Calculated properties

r2SCAN meta-GGA run on barium aluminum borate difluoride (P6_3/m, no. 176) finished: volume = 12.1 Å3/atom; vs experiment: volume = 12.12 Å³/atom (diffraction)
r²SCAN+rVV10 run on RaAsS3 (C2/m) finished: E_form = -1.13 eV per atom
G₀W₀@r²SCAN run on cesium tribromogermanate (Amm2, no. 38), start: r²SCAN finished: smallest vertical quasi-particle gap at the G₀W₀ level with an r²SCAN reference = 1.90 eV, energy difference between the lowest direct and fundamental quasiparticle gaps (G₀W₀, r²SCAN starting point) = 0.00 eV
time-dependent r²SCAN run on Li4O3H3Cl (P2_1/m, no. 11) finished: main peak position of the TDDFT energy-loss function = 20.5 eV